Relaxed structures from a DFT study of Zr on La's site in La2O3 (Ia-3)

They can include metastable forms and reference structures, such as a clean host or a free molecule. Learned potentials proposed many of the starting structures, and made any amorphous part.

A periodic cell (La31O48Zr, charge +1), relaxed in r2SCAN with forces of up to 0.15 eV/Å left:
80
Lattice="0 0 -11.3787 0 11.3787 0 11.3787 0 0" pbc="T T T"
La 8.579 2.452 -11.35
La 2.827 3.159 -11.339
O 9.961 10.021 -10.455
O 4.145 1.474 -10.222
O 7.306 4.21 -10.225
O 1.58 7.212 -10.237
O 10.454 1.413 -10.026
O 1.356 10.454 -9.964
O 1.162 4.144 -9.909
O 6.868 7.29 -9.935
O 4.459 9.798 -9.936
O 7.214 1.145 -9.802
O 4.225 4.518 -9.79
O 9.931 6.919 -9.801
La 5.717 2.847 -8.863
La 0.03 8.581 -8.931
La 3.16 0.046 -8.557
La 8.925 11.345 -8.585
La 2.517 5.718 -8.532
La 8.219 5.702 -8.539
La 0.044 2.826 -8.222
La 5.67 8.537 -8.22
O 9.936 4.509 -7.294
O 4.219 6.863 -7.265
O 7.168 10.219 -7.312
O 1.47 1.159 -7.235
O 4.516 1.592 -7.155
O 6.862 4.115 -7.163
O 1.156 7.308 -7.172
O 10.233 9.797 -7.216
O 9.796 1.445 -6.923
O 1.589 4.226 -6.861
O 7.264 7.159 -6.868
O 4.082 9.936 -6.871
La 5.689 0.003 -5.695
La 2.847 2.517 -5.663
La 8.534 3.16 -5.711
La 0 5.691 -5.69
La 5.689 5.69 -5.688
La 2.839 8.217 -5.676
La 8.528 8.86 -5.718
La 0 11.377 -5.692
O 7.296 1.442 -4.511
O 4.112 4.218 -4.518
O 9.786 7.152 -4.525
O 1.581 9.932 -4.458
O 1.143 1.58 -4.167
O 10.218 4.069 -4.213
O 4.511 7.266 -4.221
O 6.858 9.791 -4.23
O 4.21 1.156 -4.074
O 7.159 4.513 -4.117
O 1.443 6.87 -4.086
O 9.906 10.22 -4.148
La 5.705 2.84 -3.166
La 11.328 8.549 -3.16
La 8.859 5.665 -2.854
La 2.451 0.034 -2.797
La 3.162 5.671 -2.843
La 8.219 11.331 -2.825
La 11.347 2.801 -2.456
La 5.665 8.528 -2.52
O 1.445 4.459 -1.584
O 7.151 6.856 -1.589
O 4.165 10.232 -1.585
O 10.216 7.231 -1.471
O 10.022 0.925 -1.417
O 6.919 1.582 -1.449
O 4.509 4.084 -1.448
O 0.927 9.961 -1.363
O 4.067 7.171 -1.161
O 7.229 9.908 -1.16
O 9.793 4.166 -1.149
O 1.411 1.357 -0.925
La 5.687 0.002 -0.003
La -0.001 5.686 -0.002
La 5.684 5.69 -0.003
La 8.549 8.223 -0.047
La 2.795 8.928 -0.033
Zr 0 11.377 -0.002

A periodic cell (La31O48Zr, charge -1), relaxed in r2SCAN with forces of up to 0.17 eV/Å left:
80
Lattice="0 0 -11.3787 0 11.3787 0 11.3787 0 0" pbc="T T T"
La 2.74 3.086 -11.273
Zr 0.177 0.183 -11.195
O 4.236 1.472 -10.278
O 9.92 9.987 -10.291
O 7.292 4.222 -10.229
O 1.584 7.197 -10.24
O 10.309 1.439 -10.02
O 1.365 10.307 -9.951
O 1.108 4.228 -9.91
O 6.858 7.307 -9.94
O 4.47 9.81 -9.94
O 7.205 1.142 -9.806
O 4.201 4.507 -9.788
O 9.92 6.898 -9.817
La 5.716 2.842 -8.886
La 0.009 8.567 -8.923
La 3.097 0.107 -8.648
La 8.219 5.702 -8.552
La 8.896 11.332 -8.577
La 2.501 5.707 -8.54
La 0.115 2.732 -8.292
La 5.645 8.551 -8.224
O 9.919 4.542 -7.302
O 4.219 6.852 -7.275
O 7.147 10.204 -7.307
O 1.478 1.1 -7.152
O 4.514 1.594 -7.188
O 6.864 4.106 -7.171
O 1.161 7.281 -7.161
O 10.219 9.776 -7.17
O 9.811 1.438 -6.921
O 1.603 4.193 -6.873
O 7.255 7.152 -6.865
O 4.087 9.911 -6.838
La 2.849 2.492 -5.673
La 8.56 3.156 -5.744
La 5.686 5.677 -5.703
La 11.373 5.669 -5.714
La 2.838 8.207 -5.681
La 8.524 8.847 -5.705
La 5.675 11.368 -5.71
La 11.37 11.365 -5.68
O 7.316 1.443 -4.533
O 4.111 4.209 -4.527
O 9.785 7.14 -4.533
O 1.575 9.908 -4.491
O 1.15 1.569 -4.183
O 10.211 4.07 -4.238
O 4.525 7.246 -4.229
O 6.859 9.785 -4.235
O 4.23 1.152 -4.099
O 7.159 4.516 -4.136
O 1.448 6.844 -4.076
O 9.913 10.2 -4.117
La 5.709 2.831 -3.17
La 11.368 8.554 -3.132
La 8.854 5.674 -2.862
La 3.164 5.637 -2.83
La 2.469 11.372 -2.817
La 8.259 11.36 -2.824
La 11.342 2.798 -2.489
La 5.684 8.52 -2.534
O 1.447 4.454 -1.575
O 7.153 6.852 -1.596
O 4.226 10.215 -1.604
O 9.992 1.088 -1.466
O 6.906 1.567 -1.471
O 4.549 4.081 -1.47
O 10.204 7.262 -1.477
O 1.114 9.884 -1.419
O 9.786 4.211 -1.167
O 4.081 7.141 -1.178
O 7.276 9.907 -1.182
O 1.444 1.347 -1.072
La 8.574 2.461 -0.002
La 5.678 5.668 -0.014
La 11.376 5.702 -0.02
La 8.564 8.251 -0.023
La 2.812 8.89 -0.05
La 5.709 11.364 -0.013

A periodic cell (La31O48Zr, atomic moments summing to 0.4 μB), relaxed in r2SCAN:
80
Lattice="0 0 -11.3787 0 11.3787 0 11.3787 0 0" pbc="T T T"
La 8.582 2.449 -11.356
La 2.831 3.151 -11.351
La 0.001 5.696 -11.374
La 5.678 11.373 -11.374
O 9.972 10.024 -10.464
O 4.135 1.462 -10.233
O 7.303 4.203 -10.234
O 1.595 7.216 -10.242
O 10.449 1.42 -10.043
O 1.372 10.497 -10.033
O 1.165 4.139 -9.923
O 6.877 7.284 -9.938
O 4.456 9.778 -9.929
O 7.204 1.141 -9.807
O 4.228 4.508 -9.799
O 9.937 6.898 -9.801
La 5.701 2.831 -8.866
La 0.091 8.619 -8.876
La 8.919 11.338 -8.593
La 2.509 5.704 -8.532
La 8.224 5.694 -8.548
La 3.121 11.354 -8.493
La 0.039 2.828 -8.228
La 5.681 8.54 -8.216
O 1.485 1.235 -7.253
O 9.924 4.497 -7.293
O 4.21 6.863 -7.288
O 7.177 10.225 -7.318
O 6.858 4.1 -7.164
O 1.111 7.194 -7.181
O 10.157 9.761 -7.236
O 4.525 1.581 -7.146
O 9.804 1.428 -6.952
O 1.596 4.216 -6.859
O 7.263 7.146 -6.873
O 4.2 9.918 -6.825
La 0.077 11.297 -5.774
La 5.712 0 -5.693
La 2.856 2.521 -5.668
La 8.546 3.14 -5.717
La 0.002 5.668 -5.691
La 5.678 5.699 -5.697
La 2.788 8.259 -5.75
La 8.525 8.852 -5.72
O 7.315 1.449 -4.503
O 4.117 4.228 -4.518
O 9.78 7.136 -4.523
O 1.607 9.914 -4.401
O 1.172 1.572 -4.183
O 10.208 4.051 -4.211
O 4.522 7.271 -4.231
O 6.872 9.788 -4.218
O 9.925 10.193 -4.167
O 4.228 1.161 -4.066
O 7.157 4.514 -4.125
O 1.439 6.861 -4.101
La 5.71 2.839 -3.163
La 11.341 8.542 -3.165
La 3.159 5.69 -2.862
La 8.859 5.658 -2.857
La 2.458 0.033 -2.804
La 8.24 11.329 -2.84
La 11.35 2.788 -2.476
La 5.666 8.526 -2.526
O 1.446 4.46 -1.6
O 7.153 6.848 -1.593
O 4.173 10.229 -1.581
O 6.92 1.576 -1.45
O 4.52 4.091 -1.454
O 10.216 7.228 -1.472
O 10.016 0.935 -1.44
O 0.914 9.96 -1.375
O 9.795 4.162 -1.153
O 4.069 7.17 -1.166
O 7.245 9.905 -1.159
O 1.411 1.364 -0.95
La 5.686 5.691 -0.002
La 8.566 8.213 -0.03
La 2.795 8.93 -0.038
Zr 0.005 11.376 -0.013

A periodic cell (La31O48Zr, charge +1), relaxed in r2SCAN:
80
Lattice="0 0 -11.3787 0 11.3787 0 11.3787 0 0" pbc="T T T"
La 5.674 0.027 -11.362
La 2.813 3.166 -11.359
La 8.539 8.226 -11.366
La 0.05 0.054 -11.344
La 2.871 8.919 -11.33
O 7.259 4.229 -10.214
O 1.593 7.2 -10.201
O 9.866 9.941 -10.212
O 3.909 1.339 -10.023
O 10.214 1.599 -9.909
O 1.147 4.12 -9.922
O 6.814 7.308 -9.92
O 7.135 1.171 -9.795
O 4.213 4.493 -9.789
O 9.918 6.884 -9.772
O 4.475 9.964 -9.805
O 1.659 10.383 -9.618
La 0.036 8.561 -8.85
La 5.668 2.824 -8.848
La 8.869 -0.001 -8.537
La 2.51 5.69 -8.536
La 8.203 5.688 -8.537
Zr 3.217 11.377 -8.536
La 0.039 2.816 -8.218
La 5.667 8.553 -8.228
O 1.661 0.999 -7.455
O 4.474 1.415 -7.271
O 9.918 4.495 -7.298
O 4.214 6.884 -7.283
O 7.133 10.208 -7.281
O 6.816 4.065 -7.154
O 10.212 9.781 -7.164
O 1.149 7.261 -7.148
O 3.909 10.039 -7.05
O 9.866 1.437 -6.861
O 1.594 4.181 -6.87
O 7.258 7.148 -6.861
La 2.873 2.463 -5.744
La 8.542 3.153 -5.704
La 5.68 5.694 -5.692
La 11.371 5.674 -5.693
La 2.818 8.211 -5.707
La 8.531 8.854 -5.691
La 0.049 11.323 -5.728
La 5.677 11.357 -5.712
O 7.252 1.437 -4.568
O 4.09 4.206 -4.553
O 9.798 7.152 -4.524
O 1.602 9.901 -4.499
O 1.176 1.574 -4.299
O 10.205 4.096 -4.238
O 4.512 7.292 -4.236
O 6.84 9.791 -4.229
O 4.229 1.141 -4.149
O 7.146 4.519 -4.119
O 1.462 6.851 -4.12
O 9.938 10.226 -4.126
La 5.68 2.843 -3.193
La 0.001 8.533 -3.155
La 2.524 0 -2.847
La 8.208 0.002 -2.848
La 3.165 5.69 -2.844
La 8.85 5.69 -2.847
La 0.001 2.846 -2.539
La 5.679 8.538 -2.5
O 9.94 1.152 -1.569
O 1.46 4.526 -1.572
O 7.145 6.862 -1.576
O 6.84 1.589 -1.467
O 4.508 4.083 -1.456
O 10.202 7.285 -1.456
O 4.228 10.241 -1.544
O 1.174 9.805 -1.397
O 1.602 1.477 -1.194
O 9.801 4.228 -1.17
O 4.091 7.175 -1.139
O 7.254 9.944 -1.129
La 8.535 2.525 -0.006
La 5.679 5.681 -0.005
La 11.372 5.708 -0.001

A periodic cell (La31O48Zr, charge -1), relaxed in r2SCAN:
80
Lattice="0 0 -11.3787 0 11.3787 0 11.3787 0 0" pbc="T T T"
La 5.654 5.69 -11.376
La 8.523 8.239 -11.36
La 0.084 0.122 -11.333
La 2.736 3.133 -11.294
La 2.89 8.918 -11.34
La 5.703 11.362 -11.35
O 4.11 1.419 -10.247
O 7.24 4.236 -10.22
O 1.586 7.236 -10.214
O 9.864 9.95 -10.212
O 10.146 1.631 -9.929
O 1.057 4.252 -9.917
O 6.828 7.293 -9.916
O 4.499 9.899 -9.866
O 7.153 1.175 -9.795
O 4.184 4.507 -9.792
O 9.908 6.902 -9.77
O 1.619 10.376 -9.667
La 5.66 2.824 -8.89
La 0.032 8.577 -8.856
Zr 2.893 0.404 -8.814
La 8.873 0.009 -8.55
La 2.48 5.699 -8.536
La 8.187 5.704 -8.54
La 0.069 2.79 -8.285
La 5.616 8.587 -8.178
O 4.314 1.423 -7.397
O 1.552 0.985 -7.342
O 9.887 4.544 -7.286
O 4.194 6.809 -7.287
O 7.176 10.224 -7.315
O 6.802 4.04 -7.158
O 1.118 7.257 -7.156
O 10.217 9.782 -7.158
O 9.836 1.446 -6.863
O 1.571 4.184 -6.859
O 7.257 7.138 -6.842
O 4.355 9.668 -6.474
La 5.679 11.358 -5.759
La 2.853 2.468 -5.747
La 8.547 3.159 -5.717
La 5.665 5.67 -5.701
La 11.355 5.675 -5.707
La 2.841 8.17 -5.654
La 8.524 8.857 -5.701
La 0.016 11.339 -5.705
O 4.084 4.181 -4.554
O 7.298 1.467 -4.531
O 9.784 7.16 -4.525
O 1.57 9.891 -4.494
O 1.159 1.587 -4.301
O 4.231 1.162 -4.171
O 10.194 4.11 -4.243
O 4.528 7.195 -4.185
O 6.88 9.806 -4.226
O 7.14 4.526 -4.117
O 1.432 6.82 -4.059
O 9.93 10.219 -4.117
La 5.682 2.832 -3.18
La 11.376 8.543 -3.145
La 8.218 0.009 -2.852
La 8.835 5.702 -2.854
La 2.533 11.377 -2.871
La 3.169 5.651 -2.819
La 11.377 2.865 -2.551
La 5.682 8.536 -2.538
O 9.937 1.205 -1.588
O 1.43 4.536 -1.567
O 7.132 6.863 -1.583
O 4.242 10.227 -1.59
O 6.854 1.579 -1.472
O 4.539 4.098 -1.468
O 10.171 7.316 -1.464
O 1.189 9.82 -1.41
O 1.604 1.493 -1.286
O 9.779 4.262 -1.179
O 7.279 9.919 -1.161
O 4.087 7.172 -1.142
La 8.52 2.544 -0.019
La 11.365 5.75 -0.017

A periodic cell (La31O48Zr, atomic moments summing to 0.4 μB), relaxed in r2SCAN:
80
Lattice="0 0 -11.3787 0 11.3787 0 11.3787 0 0" pbc="T T T"
La 8.531 8.24 -11.376
La 0.034 0.05 -11.341
La 2.872 8.902 -11.331
O 7.259 4.236 -10.206
O 1.588 7.184 -10.202
O 9.847 9.932 -10.203
O 3.872 1.346 -9.973
O 10.199 1.587 -9.896
O 1.135 4.107 -9.93
O 6.823 7.321 -9.916
O 7.113 1.191 -9.806
O 4.218 4.483 -9.803
O 9.915 6.875 -9.779
O 4.446 9.971 -9.81
O 1.638 10.367 -9.607
La 0.03 8.553 -8.851
La 5.657 2.82 -8.846
La 2.51 5.666 -8.557
La 8.199 5.688 -8.538
Zr 3.207 11.371 -8.537
La 8.848 11.377 -8.542
La 0.034 2.812 -8.228
La 5.659 8.559 -8.242
O 1.65 0.987 -7.445
O 4.475 1.407 -7.266
O 9.912 4.495 -7.3
O 4.212 6.874 -7.3
O 7.135 10.194 -7.292
O 6.809 4.06 -7.151
O 1.141 7.25 -7.155
O 10.213 9.778 -7.166
O 3.914 10.022 -7.05
O 9.855 1.432 -6.856
O 1.587 4.177 -6.881
O 7.256 7.141 -6.858
La 2.873 2.454 -5.748
La 8.52 3.146 -5.691
La 5.674 5.677 -5.682
La 11.372 5.664 -5.693
La 2.816 8.212 -5.716
La 8.535 8.844 -5.695
La 0.061 11.323 -5.718
La 5.674 11.348 -5.719
O 7.243 1.425 -4.574
O 4.073 4.193 -4.554
O 9.803 7.147 -4.529
O 1.614 9.903 -4.502
O 1.174 1.587 -4.292
O 4.51 7.288 -4.251
O 4.216 1.11 -4.221
O 10.192 4.096 -4.242
O 6.847 9.775 -4.247
O 7.139 4.524 -4.114
O 1.456 6.858 -4.131
O 9.95 10.217 -4.133
La 0.018 8.544 -3.154
La 5.62 2.787 -3.138
La 8.216 0.001 -2.85
La 2.564 0.054 -2.792
La 3.171 5.696 -2.849
La 8.844 5.688 -2.848
La 11.368 2.838 -2.537
La 5.681 8.534 -2.508
O 9.935 1.14 -1.568
O 1.467 4.519 -1.6
O 7.155 6.866 -1.571
O 4.217 10.155 -1.56
O 6.936 1.605 -1.489
O 4.541 4.193 -1.48
O 10.209 7.291 -1.458
O 1.174 9.804 -1.382
O 1.502 1.486 -1.17
O 9.802 4.234 -1.171
O 7.25 9.946 -1.168
O 4.088 7.174 -1.135
La 5.599 0.094 -0.06
La 2.868 3.119 -0.056
La 8.536 2.526 -0.003
La 0.005 5.692 -0.009
La 5.678 5.695 -0.003

A periodic cell (La63O96Zr, charge +1), relaxed in r2SCAN:
160
Lattice="-11.3787 -11.3787 0 -11.3787 0 -11.3787 0 -11.3787 -11.3787" pbc="T T T"
O -12.796 -12.735 -21.83
O -15.893 -15.466 -21.304
O -18.54 -18.232 -21.173
La -13.835 -11.408 -19.957
La -14.544 -17.054 -19.915
La -17.068 -14.221 -19.584
La -11.343 -8.549 -19.598
O -15.579 -12.531 -18.678
O -18.532 -15.902 -18.641
O -12.529 -12.962 -18.592
O -9.909 -10.219 -18.631
O -18.232 -21.172 -18.539
O -15.902 -18.641 -18.532
O -12.969 -9.928 -18.302
O -21.173 -18.54 -18.232
O -15.481 -15.6 -18.234
La -14.222 -19.584 -17.068
La -17.064 -17.064 -17.063
La -19.916 -14.544 -17.053
La -14.221 -13.892 -17.081
La -11.377 -11.376 -17.066
La -8.526 -8.861 -17.055
O -15.466 -21.305 -15.892
O -18.641 -18.532 -15.901
O -12.971 -15.613 -15.91
O -9.806 -12.841 -15.914
O -15.483 -9.922 -15.911
O -12.532 -18.678 -15.579
O -18.235 -15.481 -15.6
O -15.911 -12.972 -15.613
O -10.227 -9.798 -15.605
O -12.54 -7.281 -15.612
O -15.6 -18.234 -15.481
O -21.305 -15.893 -15.465
O -9.922 -15.911 -15.482
O -12.844 -12.538 -15.504
O -7.145 -10.218 -15.476
La -11.384 -14.225 -14.556
La -17.053 -19.915 -14.544
La -19.584 -17.068 -14.221
La -13.892 -17.081 -14.221
La -14.557 -11.384 -14.225
La -8.869 -11.378 -14.223
La -3.16 -11.416 -14.208
La -13.898 -5.701 -14.231
La -17.082 -14.221 -13.892
La -5.702 -14.232 -13.897
La -11.38 -8.534 -13.889
La -11.414 -19.96 -13.836
O -9.93 -18.306 -12.97
O -15.614 -15.91 -12.971
O -18.592 -12.529 -12.962
O -7.153 -12.531 -12.96
O -12.845 -10.222 -12.966
O -9.917 -6.843 -12.951
O -12.736 -21.833 -12.794
O -12.538 -15.504 -12.844
O -10.222 -12.966 -12.844
O -15.915 -9.806 -12.841
O -4.454 -9.789 -12.829
O -6.847 -7.276 -12.836
O -12.538 -4.126 -12.848
O -21.831 -12.796 -12.735
O -12.964 -18.592 -12.529
O -18.679 -15.579 -12.531
O -7.282 -15.613 -12.54
O -15.504 -12.844 -12.538
O -4.127 -12.849 -12.537
O -9.792 -9.914 -12.535
O -12.961 -7.153 -12.532
La -11.376 -17.066 -11.377
La -5.691 -17.067 -11.378
La -14.226 -14.557 -11.383
La -8.534 -13.889 -11.378
La -19.958 -13.836 -11.408
La -17.066 -11.377 -11.376
La -11.38 -11.38 -11.379
La -5.692 -11.38 -11.381
La -14.224 -8.869 -11.378
La -8.533 -8.202 -11.375
La -11.383 -5.692 -11.38
La -5.69 -5.69 -11.379
La -14.208 -3.16 -11.415
La -8.55 -19.598 -11.343
La -2.8 -8.923 -11.348
O -9.798 -15.605 -10.226
O -12.967 -12.845 -10.221
O -18.632 -9.909 -10.219
O -7.254 -9.914 -10.219
O -4.08 -7.179 -10.227
O -15.478 -7.145 -10.219
O -9.796 -4.166 -10.229
O -0.924 -9.963 -10.023
O -10.023 -0.927 -9.962
O -10.219 -18.632 -9.909
O -15.911 -15.483 -9.922
O -18.303 -12.969 -9.928
O -6.843 -12.952 -9.916
O -12.536 -9.792 -9.913
O -10.22 -7.254 -9.913
O -12.841 -15.915 -9.806
O -9.914 -12.536 -9.792
O -15.606 -10.227 -9.797
O -4.166 -10.23 -9.796
O -7.144 -6.848 -9.786
O -12.83 -4.454 -9.788
La -11.378 -14.224 -8.868
La -17.056 -8.526 -8.861
La -5.676 -8.538 -8.865
La -11.348 -2.8 -8.922
La -8.861 -17.056 -8.525
La -13.889 -11.379 -8.533
La -8.202 -11.375 -8.532
La -19.598 -11.343 -8.549
La -8.865 -5.676 -8.537
La -3.173 -5.691 -8.537
La -11.375 -8.532 -8.201
La -5.705 -2.843 -8.213
O -15.613 -12.54 -7.28
O -9.914 -10.22 -7.254
O -1.453 -6.864 -7.291
O -12.836 -6.846 -7.275
O -7.158 -4.523 -7.275
O -12.532 -12.961 -7.152
O -4.524 -7.276 -7.158
O -10.226 -4.08 -7.178
O -10.219 -15.478 -7.144
O -6.848 -9.787 -7.144
O -4.115 -4.226 -6.857
O -7.291 -1.453 -6.865
O -7.276 -12.837 -6.847
O -12.951 -9.917 -6.842
O -9.786 -7.144 -6.848
La -14.232 -13.897 -5.701
La -11.38 -11.383 -5.692
La -5.69 -11.38 -5.689
La -8.537 -8.866 -5.676
La -2.843 -8.214 -5.705
La -11.379 -5.689 -5.69
La -5.693 -5.694 -5.694
La -0.001 -5.69 -5.688
La -8.536 -3.172 -5.69
La -5.689 0 -5.689
O -9.788 -12.83 -4.454
O -7.276 -7.158 -4.524
O -1.585 -4.218 -4.525
O -10.23 -9.796 -4.165
O -6.856 -4.116 -4.226
O -4.527 -1.585 -4.218
O -12.848 -12.538 -4.126
O -7.179 -10.227 -4.08
O -4.226 -6.857 -4.116
La -11.415 -14.209 -3.159
La -5.691 -8.537 -3.173
La -8.923 -11.349 -2.799
La -8.214 -5.705 -2.844
O -4.219 -4.526 -1.584
O -6.865 -7.291 -1.453
O -9.963 -10.023 -0.925
Zr 0 0 0.001

A periodic cell (La63O96Zr, charge -1), relaxed in r2SCAN:
160
Lattice="-11.3787 -11.3787 0 -11.3787 0 -11.3787 0 -11.3787 -11.3787" pbc="T T T"
Zr -22.61 -22.605 -22.604
O -12.828 -12.763 -21.687
O -15.891 -15.464 -21.299
O -18.55 -18.237 -21.161
La -13.862 -11.417 -19.951
La -14.545 -17.049 -19.918
La -11.267 -8.635 -19.666
La -17.065 -14.224 -19.585
O -15.595 -12.545 -18.662
O -18.236 -21.163 -18.552
O -18.531 -15.897 -18.642
O -15.895 -18.641 -18.531
O -12.535 -12.971 -18.547
O -9.901 -10.27 -18.527
O -12.954 -9.931 -18.295
O -21.162 -18.551 -18.236
O -15.486 -15.604 -18.227
La -14.223 -19.585 -17.065
La -17.071 -17.073 -17.073
La -11.373 -17.062 -17.063
La -19.917 -14.548 -17.051
La -14.22 -13.898 -17.076
La -17.063 -11.375 -17.061
La -11.387 -11.377 -17.051
La -5.708 -11.384 -17.076
La -8.533 -8.869 -17.058
O -15.463 -21.299 -15.89
O -18.64 -18.532 -15.896
O -12.965 -15.612 -15.91
O -9.806 -12.847 -15.89
O -15.466 -9.92 -15.921
O -12.544 -18.663 -15.595
O -18.226 -15.487 -15.604
O -15.91 -12.966 -15.611
O -10.226 -9.798 -15.572
O -12.53 -7.278 -15.613
O -15.604 -18.228 -15.486
O -21.298 -15.893 -15.465
O -9.919 -15.921 -15.466
O -12.849 -12.553 -15.476
O -7.144 -10.218 -15.473
La -17.048 -19.919 -14.547
La -11.379 -14.227 -14.549
La -19.584 -17.066 -14.225
La -13.897 -17.076 -14.221
La -14.548 -11.38 -14.228
La -8.865 -11.377 -14.221
La -3.122 -11.391 -14.183
La -13.894 -5.688 -14.227
La -11.416 -19.953 -13.861
La -17.075 -14.221 -13.897
La -5.687 -14.227 -13.893
La -11.377 -8.53 -13.888
O -9.931 -18.295 -12.955
O -15.611 -15.912 -12.966
O -18.545 -12.535 -12.974
O -7.151 -12.532 -12.957
O -12.833 -10.22 -12.962
O -12.552 -15.477 -12.851
O -9.91 -6.847 -12.95
O -12.761 -21.686 -12.825
O -10.219 -12.962 -12.835
O -21.679 -12.834 -12.769
O -15.888 -9.807 -12.848
O -4.49 -9.797 -12.836
O -6.842 -7.279 -12.834
O -12.525 -4.117 -12.836
O -15.476 -12.851 -12.553
O -12.973 -18.548 -12.535
O -18.662 -15.596 -12.545
O -7.276 -15.612 -12.53
O -4.117 -12.834 -12.526
O -9.784 -9.911 -12.525
O -12.956 -7.151 -12.533
La -17.062 -17.062 -11.374
La -11.377 -17.051 -11.388
La -14.227 -14.549 -11.38
La -19.952 -13.861 -11.418
La -8.53 -13.889 -11.377
La -17.05 -11.388 -11.378
La -11.371 -11.372 -11.373
La -5.69 -11.376 -11.38
La -14.22 -8.866 -11.378
La -2.808 -8.913 -11.369
La -8.527 -8.198 -11.37
La -17.075 -5.71 -11.384
La -11.38 -5.69 -11.376
La -14.183 -3.123 -11.391
La -8.635 -19.669 -11.268
O -18.525 -9.902 -10.27
O -9.799 -15.572 -10.227
O -12.961 -12.835 -10.221
O -7.26 -9.908 -10.217
O -4.093 -7.158 -10.217
O -15.47 -7.145 -10.218
O -9.791 -4.206 -10.225
O -1.069 -9.941 -10.011
O -10.27 -18.527 -9.902
O -15.921 -15.466 -9.92
O -18.294 -12.955 -9.933
O -6.846 -12.95 -9.912
O -12.523 -9.786 -9.912
O -10.216 -7.262 -9.908
O -10.014 -1.069 -9.943
O -12.848 -15.89 -9.806
O -9.91 -12.526 -9.786
O -15.571 -10.227 -9.799
O -4.206 -10.226 -9.791
O -7.147 -6.841 -9.785
O -12.835 -4.492 -9.799
La -11.377 -14.222 -8.867
La -17.057 -8.534 -8.869
La -5.673 -8.528 -8.863
La -11.369 -2.808 -8.914
La -19.668 -11.268 -8.637
La -8.868 -17.059 -8.535
La -13.888 -11.377 -8.532
La -8.197 -11.37 -8.53
La -8.863 -5.672 -8.527
La -3.164 -5.684 -8.53
La -11.37 -8.529 -8.197
La -5.727 -2.816 -8.21
O -15.612 -12.531 -7.277
O -9.907 -10.217 -7.262
O -12.833 -6.843 -7.279
O -1.458 -6.838 -7.291
O -7.155 -4.521 -7.271
O -12.532 -12.957 -7.152
O -4.523 -7.27 -7.156
O -10.215 -4.092 -7.158
O -10.218 -15.472 -7.146
O -6.842 -9.786 -7.147
O -7.279 -12.834 -6.845
O -12.951 -9.911 -6.847
O -9.786 -7.147 -6.842
O -4.116 -4.215 -6.848
O -7.29 -1.457 -6.84
La -11.384 -17.077 -5.71
La -14.226 -13.893 -5.688
La -11.376 -11.38 -5.691
La -8.527 -8.863 -5.672
La -2.816 -8.21 -5.728
La -5.685 -5.684 -5.685
La -8.53 -3.164 -5.684
O -9.797 -12.836 -4.494
O -7.271 -7.155 -4.521
O -1.584 -4.214 -4.518
O -10.226 -9.792 -4.206
O -6.846 -4.116 -4.215
O -4.515 -1.583 -4.213
O -12.834 -12.525 -4.117
O -7.157 -10.215 -4.093
O -4.215 -6.847 -4.118
La -5.682 -8.53 -3.165
La -11.389 -14.185 -3.125
La -8.912 -11.37 -2.808
La -8.21 -5.728 -2.815
O -4.212 -4.515 -1.585
O -6.838 -7.29 -1.456
O -9.939 -10.013 -1.069

A periodic cell (La31O48Zr, charge +1), relaxed in HSE06:
80
Lattice="0 0 -11.3787 0 11.3787 0 11.3787 0 0" pbc="T T T"
La 8.575 2.444 -11.355
La 2.834 3.171 -11.336
O 9.961 10.024 -10.456
O 4.147 1.474 -10.217
O 7.303 4.207 -10.227
O 1.575 7.215 -10.235
O 10.456 1.414 -10.027
O 1.353 10.456 -9.966
O 1.163 4.149 -9.907
O 6.862 7.289 -9.934
O 4.459 9.805 -9.931
O 7.214 1.145 -9.804
O 4.225 4.524 -9.79
O 9.927 6.92 -9.807
La 5.717 2.854 -8.869
La 0.024 8.576 -8.936
La 8.933 11.356 -8.577
La 3.169 0.042 -8.545
La 2.511 5.718 -8.527
La 8.209 5.703 -8.544
La 0.043 2.836 -8.211
La 5.673 8.541 -8.213
O 9.931 4.517 -7.29
O 4.22 6.864 -7.264
O 7.171 10.223 -7.308
O 1.473 1.165 -7.232
O 4.523 1.59 -7.155
O 6.863 4.118 -7.161
O 1.152 7.303 -7.174
O 10.229 9.8 -7.217
O 9.805 1.451 -6.921
O 1.589 4.225 -6.857
O 7.26 7.158 -6.869
O 4.09 9.93 -6.864
La 5.689 0.001 -5.693
La 2.853 2.513 -5.662
La 8.539 3.168 -5.708
La 0.001 5.688 -5.69
La 5.689 5.69 -5.69
La 2.835 8.21 -5.679
La 8.521 8.865 -5.718
La 0 11.377 -5.694
O 7.288 1.447 -4.517
O 4.117 4.22 -4.517
O 9.789 7.152 -4.529
O 1.573 9.927 -4.461
O 1.144 1.576 -4.166
O 10.222 4.071 -4.209
O 4.511 7.262 -4.223
O 6.851 9.789 -4.229
O 9.904 10.216 -4.153
O 4.206 1.153 -4.077
O 7.157 4.512 -4.118
O 1.446 6.864 -4.091
La 5.701 2.836 -3.171
La 11.331 8.545 -3.173
La 8.865 5.662 -2.859
La 2.443 0.024 -2.805
La 3.167 5.673 -2.841
La 8.208 11.332 -2.838
La 5.662 8.522 -2.515
La 11.354 2.804 -2.446
O 1.449 4.46 -1.576
O 7.151 6.851 -1.592
O 4.163 10.23 -1.581
O 6.92 1.574 -1.454
O 10.215 7.228 -1.477
O 10.023 0.923 -1.418
O 4.515 4.09 -1.449
O 0.924 9.963 -1.357
O 9.799 4.163 -1.15
O 4.072 7.172 -1.158
O 7.227 9.905 -1.166
O 1.414 1.354 -0.924
La 5.687 0.001 -0.003
Zr 11.377 0.002 -0.002
La 5.686 5.69 -0.002
La 11.376 5.688 -0.002
La 8.543 8.208 -0.049
La 2.802 8.934 -0.026
